DFT results

With DFT-LDA, we obtain for NiPt2Co [Cmmm] (+1% biaxial strain in the (010) plane) an electronic density of states near the Fermi level (within about 0.2 eV) of 1.402 states/eV per atom, an average Fermi velocity of 2.799 10⁵ m/s, a spin polarisation near the Fermi level of -50.68 % and a largest atomic spin magnetic moment of 1.775 μ_B.
Calculations on VMoTa2C4 [R-3m] (+1.5% biaxial strain in the (0001) plane) with revPBE yield an electronic density of states near the Fermi level (within about 0.2 eV) of 0.354 states/eV per atom.
With DFT-LDA, we obtain for WTaS2Se2 [P-6m2] an electronic density of states near the Fermi level (within about 0.2 eV) of 0.461 states/eV per atom.
Calculations on NiPdCoRu [Pmmm] with r²SCAN yield an electronic density of states near the Fermi level (within about 0.2 eV) of 0.442 states/eV per atom, an average Fermi velocity of 4.901 10⁵ m/s, a spin polarisation near the Fermi level of -29.15 % and a largest atomic spin magnetic moment of 2.256 μ_B.
With r²SCAN, we obtain for simple cubic Sb (remark: doubtful) an electronic density of states near the Fermi level (within about 0.2 eV) of 0.451 states/eV per atom.
In experiments on Cu (Fm-3m), the C11 is 169 GPa (cubic, single crystal, 298 K, adiabatic), the C12 is 121 GPa (fcc, single crystal, 298 K) and the C44 is 75.4 GPa (at room temperature, by averaging published measurements, on single crystals). With WC, we obtain for fcc Cu an electronic density of states near the Fermi level (within about 0.2 eV) of 0.287 states/eV per atom, an average Fermi velocity of 11.29 10⁵ m/s, a C11 of 209.8 GPa, a C12 of 164.0 GPa and a C44 of 106.5 GPa.
With rev-vdW-DF2, we obtain for GaGe2InTe5 [P3m1] (on the lattice of ScGe2InTe5) an electronic density of states near the Fermi level (within about 0.2 eV) of 0.348 states/eV per atom.
Calculations on C15 Pd2Ca [Fd-3m] with SCAN yield an electronic density of states near the Fermi level (within about 0.2 eV) of 0.523 states/eV per atom.
With PBE+D3(BJ), we obtain for IrNiCl6 [C2] (-4.5% uniaxial strain along [100]) an electronic density of states near the Fermi level (within about 0.2 eV) of 0.641 states/eV per atom, a spin polarisation near the Fermi level of 82.50 %, a largest atomic spin magnetic moment of 1.120 μ_B, an E_strained − E_unstrained of 9.580 meV atom⁻¹ and a σ (uniaxial, tension positive) of -3.018 GPa.
Calculations on B2 CoSi with GGA-PBE yield an electronic density of states near the Fermi level (within about 0.2 eV) of 0.840 states/eV per atom, an average Fermi velocity of 2.579 10⁵ m/s, a spin polarisation near the Fermi level of -58.08 %, a largest atomic spin magnetic moment of 0.593 μ_B, an unscreened plasma energy averaged over polarisation directions of 5.475 eV and a ρ0λ averaged over transport directions of 8.498 10⁻¹⁶ Ω m².
With GGA-PBEsol, we obtain for AuPd2 [Cmcm] (at 8 GPa) an electronic density of states near the Fermi level (within about 0.2 eV) of 1.206 states/eV per atom.
Calculations on delta2-MoN (+0.75% biaxial strain in the (10-10) plane) with GGA-PBE yield an electronic density of states near the Fermi level (within about 0.2 eV) of 0.490 states/eV per atom, an average Fermi velocity of 6.709 10⁵ m/s, an E_strained − E_unstrained of 2.430 meV atom⁻¹ and an average in-plane stress (tensile positive) of 5.304 GPa.
Calculations on NiFe7 [Im-3m] with GGA-PBE yield an electronic density of states near the Fermi level (within about 0.2 eV) of 0.971 states/eV per atom, a spin polarisation near the Fermi level of -21.59 % and a largest atomic spin magnetic moment of 2.566 μ_B.
With DFT-LDA, we obtain for RuTiSr2O6 [P4/mmm] (+3% biaxial strain in the (001) plane) an electronic density of states near the Fermi level (within about 0.2 eV) of 0.337 states/eV per atom.
With revTPSS, we obtain for Ta2Si [I4/mcm] an electronic density of states near the Fermi level (within about 0.2 eV) of 0.536 states/eV per atom.
With r2SCAN+D3(BJ), we obtain for Sn2VS6 [P-3m1] an electronic density of states near the Fermi level (within about 0.2 eV) of 0.287 states/eV per atom, a spin polarisation near the Fermi level of 91.63 % and a largest atomic spin magnetic moment of 1.279 μ_B.